Simulation summary

| crystal | space group | case | method | remark | result | lab value |
|---|---|---|---|---|---|---|
| CaTaN2 | R-3m | - | DFT (PBEsol) | - | elastic stiffness coefficient c13 113.6 GPa; elastic stiffness coefficient c33 401.5 GPa; elastic stiffness coefficient c44 155.8 GPa; ν_VRH 0.206; polycrystalline longitudinal elastic wave velocity v_l 6.947 km s⁻¹; polycrystalline transverse sound velocity 4.226 km s⁻¹ | - |
| CaHfNi2 | P4/mmm, tetragonal | cadmium substituting for calcium, 25% Cd substitution | HSE12s | - | average DOS within approximately ±0.4 eV of the Fermi level 0.434 states/eV per atom | - |
| In2Al | C2/c, monoclinic | germanium substituting for aluminum, 1-in-8 replacement | BLYP | doubtful: it includes the strain energy of another functional's geometry | substitution energy 0.35 eV | - |
| Na3H2I (010) | Immm, orthorhombic | film thickness 9.4 Å | hybrid DFT (HSE06) | - | film thickness measured between the outermost atomic centers 7.404 Å; shortest interatomic distance d_min 2.212 Å | - |
| RbK4F5 | - | (110) film, about 11 Å thick ({321} on the underlying cubic axes) | SOGGA | - | computed E_gap 4.28 eV | - |
| TiCl2 | Cm | - | rev-vdW-DF2 | doubtful: it relaxed to a cell whose proportions differ from the given one's by over 8% | directional harmonic mean hole mass ⟨1/m_h*⟩⁻¹ 0.936 m₀ | - |
| InGa3N4 | P-4m2, tetragonal | arsenic substituting for nitrogen (next to 2 Ga and 2 In), 1-in-16 replacement | hybrid DFT (HSE06) | - | computed widest gap in the density of states around E_F 0.755 eV; computed HOMO-LUMO energy gap ΔE_HL 0.755 eV | In0.25Ga0.75N (alloy, wurtzite, P63mc): band gap 2.71 eV (film, spectroscopic ellipsometry) |
| AuAgCu2 (110) | Pmmm, orthorhombic | film thickness 8.8 Å | mTASK | - | work function 4.35 eV | - |